DFT results

[rev-vdW-DF2] HoSBr (No. 59), cell parameters taken from HoSI: magnetization M = 1.3 μB/atom
[DFT (r2SCAN)] Cs₂AgIrCl₆ (No. 225): effective mass of electrons = 0.41 m_0
[r2SCAN+D3(BJ)] C₅H₈NO₃PS (No. 14), pressurized to 4.5 GPa (remark: without LO-TO splitting): highest Γ-point phonon frequency = 3250 cm-1
[DFT-PBEsol] Hf₅TiRh₄ (No. 123): ΔEf = -0.7 eV/atom
[hybrid DFT (HSE06)] SnNb₂O₆ (No. 15): calculated energy gap = 2.5 eV [lab value: band gap = 2.4 eV]
[OFR2] Pt₂PdNi₃ (No. 10): magnetization M = 0.5 μB/atom
[DFT (r2SCAN)] NiCr₂SnO₆ (No. 146): magnetization M = 0.4 μB/atom
[PBEsol+D3] InGa7Se7S (P3m1), at 3 GPa: orientationally averaged effective hole mass (harmonic average) = 0.210 m_0
[DFT-PBEsol] BaSrAl₄O₈ (No. 162): effective mass of electrons = 0.39 m_0
[hybrid DFT (HSE06)] Au₃Pd (No. 139): DOS near EF (about ±0.2 eV) = 0.253 states/eV per atom, Fermi-surface average of vF = 11.78 10⁵ m/s, G_Hill = 31.07 GPa, VRH Young's modulus = 87.27 GPa, C11 = 177.9 GPa, C12 = 132.2 GPa
[DFT-PBEsol] Ti4Mo3 (C2/m), +1.5% biaxial strain in the (100) plane: calculated energy gap = 0.0 eV
[DFT (LDA)] AgMnF₃ (No. 221): magnetization M = 1.0 μB/atom
[TM] AuZn₂Pd (No. 123): DOS near EF (about ±0.2 eV) = 0.316 states/eV per atom, Fermi-surface average of vF = 10.02 10⁵ m/s
[GFN1-xTB (tight binding)] WMoS3Se, sheet, -2% uniaxial strain in its plane, at right angles to a shortest lattice vector: calculated energy gap = 1.8 eV
[DFT (LDA)] C₉H₈INO₂S (No. 2), pressurized to 1.5 GPa: calculated energy gap = 2.5 eV
[PET-OMat-S (machine-learned potential)] Ta6Pt7 (R-3m): K0 = 235 GPa
[OFR2] VPtS₂Se₂ (No. 6): maximum spin magnetic moment on a single atom = 1.161 Bohr magnetons
[DFT (r2SCAN)] NbPt3 (Pmmn), +0.5% biaxial strain in the (001) plane: DOS near EF (about ±0.2 eV) = 0.559 states/eV per atom, strain-induced change in total energy = 1.039 meV/atom, average in-plane stress (tensile positive) = 2.191 GPa
[DFT (r2SCAN)] NbRh₄Al₅ (No. 123): crystal density = 7.647 g/cc, mean nearest-neighbour distance = 2.598 Å, length of lattice vector a = 2.960 Å, length of lattice vector c = 15.85 Å, avg. NN distance at the Nb site (12 neighbors) = 2.889 Å
[N12] L21 HfNi₂Sn: DOS near EF (about ±0.2 eV) = 0.488 states/eV per atom, Fermi-surface average of vF = 4.086 10⁵ m/s, G_Hill = 58.05 GPa, VRH Young's modulus = 156.0 GPa, C11 = 218.1 GPa, C12 = 140.5 GPa
[DFT-PBEsol] Ga5AlB2N8 (P3m1), at 6 GPa: orientationally averaged effective hole mass (harmonic average) = 0.663 m_0
[vdW-DF] NbVBr₆ (No. 225), pressurized to 1 GPa: DOS near EF (about ±0.2 eV) = 0.540 states/eV per atom, spin polarization ratio near the Fermi energy = -83.94 %, maximum spin magnetic moment on a single atom = 2.615 Bohr magnetons
[DFT-PBEsol] Hf₂FeAl (No. 123), parallel spins: calculated energy gap = 0.0 eV
[HSE06+D3(BJ)] CdI2-type TiTe₂, -3% biaxial strain parallel to (112̄0): DOS near EF (about ±0.2 eV) = 0.306 states/eV per atom, Fermi-surface average of vF = 5.693 10⁵ m/s, strain-induced change in total energy = 15.61 meV/atom, average in-plane stress (tensile positive) = -3.787 GPa